Lu(BF4)F2 (Pbca) by r²SCAN, of the electrons alone, at long wavelengths => refractive index 1.416, birefringence magnitude 0.028
In₂Rh₃Se₂ (R3̄m) by isotropic Eliashberg theory in r²SCAN => superconducting Tc within the isotropic approximation to Eliashberg theory 0.9 K
GeBr₂ (P3̄m1) by r²SCAN+rVV10 => calculated minimum vertical gap between the valence and conduction bands 2.41 eV
HfSeS₂ (Pm), start: r²SCAN by GW (G0W0 from r²SCAN) => calculated electronic band gap 1.47 eV
Th₂SbAsN₂ (P4̄m2) by r²SCAN+rVV10, for the best-conducting or the mean polarisation => lowest plasmon energy (best-conducting or mean polarization) 14.58 eV
Pb2(CO3)F2 (C2), wavelength: 1064 by crystal optics for second-harmonic generation (r²SCAN+rVV10's bands, shifted to HSE06's gap) => birefringent walk-off at the best phase-matching orientation for a 1064 nm pump 4.4 deg, Δn at 1064 nm 0.143, shortest phase-matching SHG output wavelength 303 nm
PbTeO₃ (R3m) by HSE06 => mean atomic volume 23.9 Å³ per atom [experimental value: PbTeO3 (C2/c): volume 17.46 Å³/atom (295 K, diffraction)]
Sn₃SiS₂F₆ (P31m) by r²SCAN+rVV10 with independent particles and HSE06's gap, at long wavelengths => zero-frequency birefringence at the independent-particle level 0.113, n(0) (IPA) 2.34